{"formula": "Cd3Ir2Ag", "sg": "P4/mmm", "xc": "LDA", "atomic volume [Å^3/atom]": 16}
{"formula": "CsAgMgTe2", "sg": "I-4m2", "xc": "r²SCAN", "total (electronic + ionic) dielectric constant": 10}
{"formula": "PdTe2", "sg": "P-3m1", "xc": "SCAN+rVV10", "atomic volume [Å^3/atom]": 24, "measured": "volume = 23.90 Å³/atom (113 K, diffraction)"}
{"formula": "In2Ga2AlAs5", "sg": "R3m", "xc": "MS2", "remark": "doubtful: the gap is so narrow that the bands may be inverted", "me* [m_e]": 0.03}
{"formula": "RuNi2Ge4", "sg": "R-3m", "xc": "r²SCAN", "theoretical Eg [eV]": 0.0}
{"formula": "Ca2Sn3O8", "sg": "C2/m", "case": "+2% uniaxial strain along [010], other dimensions held", "xc": "HSE06+BSE", "refractive index at λ = 589 nm from the Bethe–Salpeter equation": 1.958}
{"formula": "Al6BAs7", "sg": "R3m", "xc": "N12", "theoretical lowest direct bandgap [eV]": 0.438}
{"formula": "Mg3Zn2S3Se2", "sg": "R3m", "case": "-2.25% uniaxial strain along [1-100], other dimensions held", "xc": "r²SCAN", "minimum optical phonon frequency ω_min at the Γ point (imaginary modes negative) [cm^-1]": 33.69}
{"formula": "Fr2Ga2P2O", "sg": "C2/m", "case": "on the lattice of Fr2Ga2As2O", "xc": "HSE06", "remark": "without LO-TO splitting", "highest-frequency Γ mode without LO–TO splitting [cm^-1]": 602}
{"formula": "TaN", "sg": "P-62m", "xc": "HSE06", "minimum optical phonon frequency ω_min at the Γ point (imaginary modes negative) [cm^-1]": 154.0}
{"formula": "GaAl3As2Sb2", "sg": "P3m1", "case": "+3.38% shear strain between [0001] and [11-20]", "xc": "r2SCAN+rVV10+SOC", "theoretical Eg [eV]": 0.0}
{"formula": "KAu3S2", "sg": "P-3m1", "xc": "B1WC", "theoretical lowest direct bandgap [eV]": 2.959}